According to HSE06, intermetallic Ba2Al2Bi3 (space group C2/m, No. 12) has a theoretical band gap of 0.00 eV. According to r2SCAN+U+rVV10, Tl2MnF5·H2O (space group Cmcm) has a gap slope with pressure of 5.3 meV/GPa, a theoretical gap slope with log volume of -0.18 eV, a log moment slope with log volume of 0.02 and a hydrostatic bulk modulus of 32.9 GPa. According to r2SCAN, WCrSi2 (space group P4mm) has a theoretical band gap with spin-orbit coupling of 0.00 eV. At the r2SCAN level, SrNiRhCu (space group R3m) shows a states at the Fermi level per eV per atom of its element (Sr 4d) of 0.096, a states at the Fermi level per eV per atom of its element (Ni 3d) of 0.89, a states at the Fermi level per eV per atom of its element (Rh 4d) of 0.87 and a states at the Fermi level per eV per atom of its element (Cu 3d) of 0.23. At the HSE06 level, magnesium gold indium selenide (Mg2AuInSe4) (space group I-42m, No. 121) shows a theoretical band gap of 1.61 eV. At the HSE06 level, CoPO4 (space group Cmcm) shows a sizes of the largest moments within atomic spheres (Co) of 3.07 μB and a sizes of the largest moments within atomic spheres (O) of 0.13 μB. Experimentally, CoPO4 (Pnma) has an ordered moment of 3.1 μB (for Co, neutron powder diffraction). At the r2SCAN level, intermetallic FrAuTl2 (space group Cmcm, No. 63) shows a nearest neighbours (Au–Tl) of 2.97 Å and a nearest neighbours (Fr–Au) of 3.90 Å. At the r2SCAN+rVV10 level, NpH3CPO5 (space group P-1, No. 2) shows a mean Bader basin volume (Np) of 14.5 Å³, a mean Bader basin volume (H) of 6.6 Å³, a mean Bader basin volume (C) of 13.3 Å³, a mean Bader basin volume (P) of 3.5 Å³ and a mean Bader basin volume (O) of 17.0 Å³.